First-principles data

W₂Nb₂S₅TeSe₂ (Pm, monoclinic), shear strain of +2.25% between the [010] and [100] directions; r2SCAN+D3(BJ); mean distance to the nearest neighbour: 2.470 Å; shortest distance from S to its first shell of neighbours: 2.407 Å; longest distance from S to its first shell of neighbours: 2.448 Å
WHf (P4/mmm, tetragonal); WC; density of states within about 0.2 eV of the Fermi level: 1.040 states/eV per atom; mean Fermi velocity: 4.764 10⁵ m/s
TiS2 (P63/mmc), -1.5% uniaxial strain along [0001]; DFT-LDA; volume: 17.5 Å³/atom; vs observed: unstrained TiS2 (C2/m): volume 39.12 Å³/atom (diffraction)
Zn₄CdS₅ (R3m, rhombohedral); PET-OMAD-S (machine-learned potential); volume: 20.3 Å³/atom
PbSrTi2O6 (Amm2); GGA-PBE (remark: doubtful); hole mass (harmonic mean over directions): 0.946 m_e
Cd₂SeTe (R3̄m, rhombohedral), shear strain of +1.5% between the [11̄00] and [0001] directions; PET-MAD-S 1.6 (machine-learned potential); energy relative to the unstrained cell: 0.545 meV/atom; shear stress: 0.453 GPa
SnSiC₂ (P3m1, trigonal), P3m1 configuration, 38% heteroatomic pairs; GGA-PBEsol; energy of formation: 0.40 eV/atom
PbNb₃ (Pm3̄m, cubic); r²SCAN; volume: 19.2 Å³/atom; vs observed: PbNb3 (Pm-3n): volume 18.96 Å³/atom (diffraction)
GeSi₂C₂Sn (Cm, monoclinic), biaxially strained by -1.5% in the (100) plane; DFT-LDA; volume: 14.3 Å³/atom
BiNi₂Y₂Sb (R3m, rhombohedral), under biaxial strain of +3% in the (0001) plane, other dimensions fixed; GGA-PBEsol; energy relative to the unstrained cell: 24.00 meV/atom; mean in-plane stress, positive in tension: 5.738 GPa
ZnGeN₂ (zinc germanium nitride) (P6̄m2, hexagonal); rev-vdW-DF2; energy of formation: 0.60 eV/atom
Co₂PI (P6̄m2, hexagonal); revPBE; energy of formation: 0.15 eV/atom
Ga₄Se₃S (Pm, monoclinic); PBEsol+D3(BJ); mean electron mass: 0.12 m_e
wurtzite aluminum antimonide, biaxially strained by -2.4% in the (0001) plane; GGA-PBE; volume: 29.1 Å³/atom; vs observed: unstrained AlSb (F-43m): volume 28.86 Å³/atom (diffraction)
Al₈In₂P₅Sb₅ (Cm, monoclinic); r²SCAN; mean electron mass: 0.37 m_e
ZrHfS₂Se₂ (Cm, monoclinic), under uniaxial strain of +2.25% in the [001] direction; PBE+D3(BJ); computed smallest direct gap: 0.453 eV